DFT results

| formula | symmetry | system | theory | remark | result | experiment |
|---|---|---|---|---|---|---|
| Br1 Cl1 Sr1 | R-3m | +0.5% biaxial strain in the (11-20) plane | DFT-PBEsol | - | energy relative to the unstrained structure 0.210 meV/atom; average in-plane normal stress (+ tensile, − compressive) 0.222 GPa | - |
| Sb2 Sn1 Te4 | R-3m | -0.5% uniaxial strain along [1-100] | r2SCAN+rVV10 | - | mean strain normal to the load axis 0.191 % | - |
| magnesium scandium selenide | I-42m | on the lattice of MgAl2Se4 | DFT-r2SCAN | - | mean nearest-neighbour distance 2.516 Å; Sc-site bond length averaged over the 4 nearest neighbours 2.519 Å | - |
| NbAgCo4 | F-43m | - | DFT (LDA) | doubtful | cell volume per atom 11.7 Å³ per atom | - |
| CsScS2 | R-3m | - | LAK | - | electron effective mass 0.54 mₑ | - |
| intermetallic LaRh2Zn4 | I4/mmm | - | DFT-PBEsol | - | elastic modulus C33 246.8 GPa; elastic modulus C44 28.66 GPa; VRH Poisson's ratio 0.350; polycrystalline P-wave velocity 4.565 km s⁻¹; polycrystalline shear wave velocity 2.191 km s⁻¹; Debye temperature (elastic) 291.4 K | - |
| scandium digermanide | Cmcm | - | HSEsol | - | calculated VBM–CBM gap 0.00 eV | band gap 0 eV (a metal, no gap) |
| As1 In3 S4 Zn1 | P1 | - | DFT-r2SCAN | - | lowest zone-centre optic mode frequency (negative when imaginary) 68.84 1/cm; orientationally averaged electronic relative permittivity ε_r,∞ 6.321; directionally averaged long-wavelength refractive index 2.514 | - |
| Sc2YN3 (scandium yttrium nitride) | P-3m1 | - | r2SCAN+rVV10 | - | calculated lowest direct band-gap energy E_dir 1.117 eV | - |
| intermetallic Y3RhZn2 | P4/mmm | - | DFT-PBEsol | - | cell volume per atom 21.0 Å³ per atom | - |
| KInCl4 (potassium indium chloride) | I41/a | - | r2SCAN+rVV10 | - | enthalpy of formation -1.75 eV atom⁻¹ | - |
| Cs2RbMg3H9 | R-3m | - | N12 | - | electron effective mass 0.40 mₑ | - |